First-principles data

| compound | symmetry | case | theory | average volume per atom [A^3/atom] | measured |
|---|---|---|---|---|---|
| Zr2CrPd3 | P-3m1 | - | DFT (PBE) | 17.6 | - |
| Ba1 F8 La2 | C2/m | - | hybrid DFT (HSE06) | 16.2 | - |
| Cu1 K1 S1 | Cmcm | - | r2SCAN+rVV10 | 26.4 | - |
| Li2 Ra1 S4 Zr1 | I$\bar{4}$2m | - | DFT (r2SCAN) | 25.2 | - |
| H6 Lu3 Mg1 | P$\bar{3}$m1 | - | DFT (r2SCAN) | 11.8 | - |
| Li17 O7 P1 | I4mm | - | DFT (r2SCAN) | 9.0 | - |
| B2 C1 Fe3 V3 | P$\bar{6}$2m | - | DFT (PBE) | 9.4 | - |
| ordered CuHf$_{0.5}$Zr$_{0.5}$Se$_{2}$ | P3m1 | - | DFT (r2SCAN) | 20.7 | - |
| Cu1 K1 Se1 | P4/nmm | no spin | DFT (r2SCAN) | 22.8 | Cu1 K1 Se1 (P63/mmc): volume = 24.06 Å³/atom (diffraction) |
| Ag1 Au1 Te1 | Pc | - | r2SCAN+rVV10 | 24.5 | - |
| B4 Be1 Fe2 V1 | Pmmm | - | DFT (PBE) | 8.0 | - |
| Fe1 H2 Na1 O5 Te1 | Ima2 | - | r2SCAN+U | 12.3 | - |
| K2Se3 | Cmc21 | - | DFT (PBE) | 31.9 | volume = 30.89 Å³/atom (diffraction) |
| C$_{2}$H$_{3}$NCl$_{4}$ | P2$_{1}$/m | - | r2SCAN+D4 | 17.8 | - |
| Na2Mg3Sn2 | Ibam | - | DFT (r2SCAN) | 24.9 | - |
| Cl8 Th1 Zr1 | I$\bar{4}$m2 | - | r2SCAN+rVV10 | 24.8 | - |
| Na3 S4 Sb1 | Cmc2$_{1}$ | - | DFT (PBE) | 24.1 | Na3 S4 Sb1 (P-421c): volume = 23.39 Å³/atom (diffraction) |
| (PH4)(HF2) | P-421m | - | DFT (r2SCAN) | 9.3 | - |
| Bi2 Mg1 Rb2 Sr1 | Pmc2$_{1}$ | - | r2SCAN+rVV10 | 36.9 | - |
| KInF3 | Fm-3m | - | DFT (r2SCAN) | 19.3 | - |
| Ca2Cr5O10 | P-1 | - | r2SCAN+U | 11.9 | - |
| Al3 Fe5 | I4/mmm | - | DFT (r2SCAN) | 12.6 | - |
| Cd1 I6 Rb4 | Im$\bar{3}$m | - | r2SCAN+rVV10 | 48.5 | - |
| KBF4 | R3m | - | DFT (r2SCAN) | 14.0 | KBF4 (Pnma): volume = 13.90 Å³/atom (diffraction) |
| monoclinic Cr$_{5}$Te$_{8}$ | - | - | DFT (PBE) | 25.4 | - |
| Au1 Ca1 Sb1 | F$\bar{4}$3m | - | DFT (r2SCAN) | 25.8 | Au1 Ca1 Sb1 (P63/mmc): volume = 23.85 Å³/atom (diffraction) |
| ScOCl | Pmmn | - | optB86b-vdW | 18.5 | - |
| Cs2TlCuF6 | Cmmm | - | DFT (r2SCAN) | 18.4 | - |
| Cl6 Gd1 Na1 Rb2 | P4/mnc | - | r2SCAN+rVV10 | 29.2 | - |
| In1 Mn2 Ni4 Sn1 | I4$_{1}$/amd | - | DFT (r2SCAN) | 13.6 | - |
| C1 Mg1 O3 | Pnma | - | DFT (r2SCAN) | 9.6 | C1 Mg1 O3 (R-3c): volume = 9.32 Å³/atom (diffraction) |
| K1 O3 Pd2 | R$\bar{3}$m | - | DFT (PBE) | 17.2 | volume = 16.66 Å³/atom (293 K, diffraction) |